1. rhombohedral RbLiTaNbO6 in R3m, #160: MACE-MPA-0 (machine-learned potential) bulk modulus 110 GPa
2. defect chalcopyrite ZnGa2Se4 in I-4, #82: PET-OMAD-S (machine-learned potential) bulk modulus 41 GPa [measured: ZnGa2Se4 (defect stannite, I-42m): bulk modulus = 47 GPa (powder, 300 K, high-pressure X-ray diffraction)]
3. zincblende CdS: PBEsol bulk modulus 62 GPa [measured: CdS (hexagonal, P63mc): bulk modulus = 59 GPa (polycrystal, 293 K)]
4. RuGe in Pm-3m: LDA bulk modulus 250 GPa
5. monoclinic ScSbSeTe2 in P21/m, #11: PET-OMAD-S+D3(BJ) (machine-learned potential) bulk modulus 41 GPa
6. cubic Na3LiBr4 in P-43m, #215: PW91 bulk modulus 14 GPa
7. L12 AuPd3: PET-OMAD-S (machine-learned potential) bulk modulus 173 GPa
8. trigonal InGaSb2 in P3m1, #156: PBE+D3(BJ) bulk modulus 44 GPa
9. Hf2SiGeO8 in P2/m: PBEsol bulk modulus 241 GPa
10. W: LDA bulk modulus 338 GPa [measured: bulk modulus = 311 GPa (bcc, single crystal, 300 K, adiabatic)]
11. cubic SrFeRu2O6 in Fm-3m, #225: PET-OMat-S (machine-learned potential) bulk modulus 163 GPa
12. tetragonal BaHfO2S in P4/mmm, #123, P = 3 GPa: SevenNet-l3i5 (machine-learned potential) bulk modulus 118 GPa
13. rhombohedral Ga2Al3N2As3 in R3m, #160: PET-MAD-S 1.6 (machine-learned potential) bulk modulus 95 GPa
14. cubic perovskite AgMgF3: PBEsol bulk modulus 88 GPa
15. orthorhombic SnSiO4 in Cmmm, #65, lattice fixed to that of GeSiO4: rigid-ion Morse (force field) bulk modulus 443 GPa
16. tetragonal SiC3 in P-4m2, #115: PET-OMAD-S (machine-learned potential) bulk modulus 271 GPa
17. trigonal MgZn2Se3 in P3m1, #156: PBEsol bulk modulus 58 GPa
18. cubic Mo3Ni in Pm-3m, #221: MACE-MPA-0 (machine-learned potential) bulk modulus 254 GPa
19. tetragonal LiAs in P4/mmm, #123: PBEsol bulk modulus 58 GPa
20. tetragonal InAl2Bi3 in I-4m2, #119: PET-MAD-S 1.6+D3(BJ) (machine-learned potential) bulk modulus 44 GPa
21. tetragonal ReMoO6 in P4mm, #99: PBEsol bulk modulus 219 GPa
22. CdBe4SSe4 in Imm2: PET-MAD-S 1.6 (machine-learned potential) bulk modulus 73 GPa
23. tetragonal BaAu3Ga4 in P4/mmm, #123: PET-OMat-S (machine-learned potential) bulk modulus 61 GPa
24. Rh: GFN1-xTB (tight binding) bulk modulus 194 GPa [measured: bulk modulus = 275 GPa (fcc)]
25. trigonal Te: PBE+D3(BJ) bulk modulus 36 GPa [measured: bulk modulus = 19.4 GPa (trigonal chain structure, high-pressure x-ray diffraction)]
26. rhombohedral In2CN in R-3m, #166: PBE bulk modulus 137 GPa
27. cubic VPtSi in F-43m, #216: PET-OMat-S (machine-learned potential) bulk modulus 168 GPa
28. hexagonal RbGaTe2 in P63/mmc, #194: PBEsol bulk modulus 32 GPa
29. alpha-Fe: SCAN bulk modulus 177 GPa [measured: bulk modulus = 168 GPa (293 K)]
30. trigonal AuSbSn2 in P-3m1, #164: PBE bulk modulus 56 GPa
31. monoclinic Co3PtSi8 in C2/m, #12: PET-OMat-S (machine-learned potential) bulk modulus 159 GPa
32. Al4PAs3 in P-43m: optB88-vdW bulk modulus 71 GPa